Simulation summary

CuIrAl10 (Pmmm), +6.75% shear strain between [010] and [001] / LDA / calculated bandgap energy: 0.00 eV
trigonal SrPbV2O8 (P-3) / PBEsol / calculated bandgap energy: 2.24 eV
monoclinic Fe4PtNi3 (C2/m) / r2SCAN / calculated bandgap energy: 0.00 eV
cubic Cs6TaNbSe8 (P-43m), in the Cs6TaNbPo8 lattice / HSE06 / calculated bandgap energy: 2.90 eV
monoclinic MgAl2Se2S2 (C2) / r2SCAN / calculated bandgap energy: 3.14 eV
orthorhombic W2IrRh3Al2 (Amm2) / PBEsol / calculated bandgap energy: 0.00 eV
hexagonal RhGa2Al6 (P-62m) / HSE03+SOC / calculated bandgap energy: 0.00 eV
trigonal TiNbC (P-3m1), ordered P-3m1 structure with 12% unlike-atom pairs / HISS / calculated bandgap energy: 0.00 eV
orthorhombic Sr2Cu3O5 (Cmmm), -1% biaxial strain parallel to (010) / HSE06 / calculated bandgap energy: 0.00 eV
tetragonal Ba2IrO4 (I4/mmm), +1.6% biaxial strain in (100), no Poisson relaxation / r²SCAN+SOC / calculated bandgap energy: 0.00 eV; vs lab value: Ba2IrO4 (I4/mmm): band gap 0.11 eV (film, 295 K, optical absorption edge)
monoclinic La4As2SSe2 (C2/m) / HSE06 / calculated bandgap energy: 0.00 eV
rhombohedral Na4CdAs2 (R-3m), +2.4% biaxial strain parallel to (0001) / GW (G₀W₀@r²SCAN) / calculated bandgap energy: 1.40 eV